DFT results

| Crystal | Space group | System | Functional | Remark | Result | measured |
|---|---|---|---|---|---|---|
| Ce1 Fe2 Zn3 | P6/mmm | - | GGA-PBEsol | doubtful | ΔE$_f$ -0.07 eV per atom | - |
| Cu5 Mg1 S5 Se1 | P3m1 | +1.5% (0001) biaxial strain | r2SCAN+D4 | - | density of states within about 0.4 eV of the Fermi energy 0.683 states/eV per atom | - |
| SrPdH6 | R-3m | - | MACE-MPA-0+D3(BJ) (machine-learned potential) | - | atomic volume 9.9 A^3/atom | - |
| Cu6 O7 Si2 | P2/c | - | SevenNet-0 (machine-learned potential) | - | lowest Γ-point phonon frequency excluding acoustic modes (imaginary reported as negative) -34.15 cm-1 | - |
| Au3 Sb1 Y4 | I4/mmm | lattice fixed to that of Ca$_4$Au$_3$Sb | PET-MAD-S 1.6 (machine-learned potential) | - | polycrystalline shear modulus in the Voigt-Reuss-Hill approximation 19.15 GPa; Young's modulus E in the Hill approximation 52.74 GPa; elastic tensor component C$_{11}$ 101.8 GPa; elastic tensor component C$_{12}$ 58.84 GPa; elastic tensor component C$_{13}$ 54.67 GPa; elastic tensor component C$_{33}$ 104.0 GPa | - |
| MoSi2-type Zr2Pd | I4/mmm | - | r²SCAN | - | density ρ 7.985 g cm⁻³; average nearest-neighbor distance ⟨d$_{NN}$⟩ 2.902 Å; unit cell dimension a 3.335 Å; c-axis lattice parameter 10.80 Å; mean distance between the palladium site and the 12 closest atoms 3.046 Å | a = 3.313, c = 10.916 Å (C11b); Zr2Pd (amorphous): density 7.97 g/cm³ (melt-spun metallic glass, nominal composition) |
| Ge4 Ir1 | P3$_1$21 | ε$_{biax}$ = -4.5% in the (0001) plane, all other strains zero | r²SCAN | - | density of states within about 0.4 eV of the Fermi energy 0.223 states/eV per atom; strain energy E$_s$ 71.59 meV per atom; mean in-plane stress σ$_∥$ (positive = tensile) -16.21 GPa | - |
| Cd1 Cu2 I4 | I$\bar{4}$2m | - | rSCAN | doubtful: it includes the strain energy of another functional's geometry | ΔE$_f$ -0.55 eV per atom | - |
| CH$_4$N$_2$Se | Pmc2$_1$ | - | PET-MAD-S 1.6+D3(BJ) (machine-learned potential) | - | atomic volume 11.5 A^3/atom | - |
| Al3 Ga3 Ir2 Rh4 | Pmmm | uniaxial strain ∥ [100]: +2.4%, transverse dimensions constant | HSE12 | doubtful: the average over energy may be far from the value at the Fermi level itself, and can even change the other way | density of states within about 0.4 eV of the Fermi energy 0.211 states/eV per atom | - |
| Cd1 F6 Rb2 Zn1 | Fm$\bar{3}$m | - | PET-MAD-S 1.6 (machine-learned potential) | - | B$_0$ 72 GPa | - |
| Co7 Pt1 | P$\bar{6}$m2 | - | BEEF-vdW | doubtful: it includes the strain energy of another functional's geometry | ΔE$_f$ -0.01 eV per atom | - |
| Al1 Ir1 Ta1 Tc1 | P4$_2$/mmc | - | r²SCAN | - | ΔE$_f$ -0.77 eV per atom | - |
| O7 P2 Pb2 | C2/m | - | GGA-PBEsol | - | lowest Γ-point phonon frequency excluding acoustic modes (imaginary reported as negative) 31.10 cm-1; photon energy at which the absorption coefficient reaches 10 μm⁻¹ 4.176 eV; reflectance R at λ = 589 nm 11.95 %; real refractive index (589 nm) 2.057; optical extinction coefficient at a wavelength of 589 nm 0.000; real refractive index (193 nm) 2.091 | - |
| layered perovskite Ca$_3$Ti$_2$O$_7$ | - | +1.5% (001) biaxial strain | PBE0 | - | calculated minimum direct band gap 4.712 eV | unstrained Ca3Ti2O7 (Cmc21): band gap 3.94 eV (single crystal, 300 K, optical absorption) |
| Ca1 Co1 F5 | C2/m | - | AK13 | - | net magnetic moment μ 0.00 μB per atom | - |